Computed values

Task: estimate the DFT (r2SCAN) result for Er3Mg4 (space group #139).
Answer: volume 26.0 Å³ per atom

Task: estimate the r²SCAN+rVV10 result for HfZr2C3 (space group #164).
Answer: volume 12.8 Å³ per atom

Q: What does DFT (r2SCAN) give for RePt8 (space group #139)?
A: The volume is 15.2 Å³ per atom.

Q: What does DFT (r2SCAN) give for RuBe8Ge3Si4P16 (space group #82)?
A: The volume is 17.0 Å³ per atom.

Task: estimate the r²SCAN+rVV10 result for Ti6Ge5 (space group #72).
Answer: volume 15.7 Å³ per atom
Experimentally, it has a volume of 16.00 Å³/atom (diffraction).

Task: estimate the DFT (r2SCAN) result for RaAg2GeS4 (space group #121).
Answer: volume 24.5 Å³ per atom

Q: What does DFT (r2SCAN) give for Zr5CuSb3 (space group #193)?
A: The volume is 20.8 Å³ per atom.

Task: estimate the DFT (r2SCAN) result for Ba3Sb2O8 (space group R-3m).
Answer: volume 17.6 Å³ per atom

Q: What does DFT (r2SCAN) give for Bi3HfGe6O18 (space group #1)?
A: The volume is 15.0 Å³ per atom.

Q: What does DFT (r2SCAN) give for Ca11Sn(O2)6F12 (space group #1)?
A: The volume is 13.3 Å³ per atom.

Q: What does r²SCAN0 give for Be35MoO36 (space group P3m1)?
A: The volume is 6.9 Å³ per atom.

Q: What does DFT (r2SCAN) give for NdMnSi (space group #129)?
A: The volume is 21.0 Å³ per atom.

Q: What does r²SCAN+rVV10 give for Ag2HgSnTe2Se2 (space group #5)?
A: The volume is 30.2 Å³ per atom.

Q: What does DFT (r2SCAN) give for DyMg2In3 (space group #123)?
A: The volume is 23.6 Å³ per atom.

Task: estimate the DFT (PBEsol) result for Mo5Ge3 (space group #140).
Answer: volume 14.8 Å³ per atom

Task: estimate the DFT (r2SCAN) result for Ta2V3Si3 (space group #72).
Answer: volume 14.1 Å³ per atom

Q: What does r²SCAN+rVV10 give for MgHg2CdTe4 (space group I-4)?
A: The volume is 34.3 Å³ per atom.

Q: What does DFT (r2SCAN) give for Ag18CoN6Se5O18 (space group #143)?
A: The volume is 14.6 Å³ per atom.

Q: What does DFT (r2SCAN) give for DyHfF7 (space group #4)?
A: The volume is 15.3 Å³ per atom.

Q: What does DFT (r2SCAN) give for Sr12CaAu7 (space group #148)?
A: The volume is 40.2 Å³ per atom.

Task: estimate the DFT (r2SCAN) result for La2IrZn3 (space group #8).
Answer: volume 21.5 Å³ per atom

Q: What does DFT (r2SCAN) give for Ho4Pd10Ga21 (space group C2/m)?
A: The volume is 16.8 Å³ per atom.

Q: What does r²SCAN+rVV10 give for Sr2Mg3Al (space group #194)?
A: The volume is 28.8 Å³ per atom.

Q: What does r²SCAN+rVV10 give for ScV3O9 (space group #15)?
A: The volume is 16.0 Å³ per atom.

Q: What does r²SCAN+rVV10 give for Bi2In2Se5 (space group P-3m1)?
A: The volume is 27.1 Å³ per atom.

Task: estimate the DFT (r2SCAN) result for Y3Pd2In3 (space group #189).
Answer: volume 23.4 Å³ per atom

Q: What does DFT (r2SCAN) give for Ba2SrOsO6 (space group #2)?
A: The volume is 15.6 Å³ per atom.

Q: What does DFT (r2SCAN) give for Ta2B (space group #140)?
A: The volume is 13.6 Å³ per atom.
As measured, it has a volume of 13.56 Å³/atom (diffraction).

Task: estimate the DFT (r2SCAN) result for La8Zn7C8Bi (space group #8).
Answer: volume 20.9 Å³ per atom

Q: What does r²SCAN+rVV10 give for SrPbO3 (space group #74)?
A: The volume is 14.7 Å³ per atom.
In experiments on SrPbO3 (Pnma), the volume is 14.54 Å³/atom (diffraction).

Task: estimate the DFT (r2SCAN) result for YCu2Si2 (space group I4/mmm).
Answer: volume 15.6 Å³ per atom

Q: What does DFT (r2SCAN) give for Cu5Ge2 (space group #63)?
A: The volume is 13.2 Å³ per atom.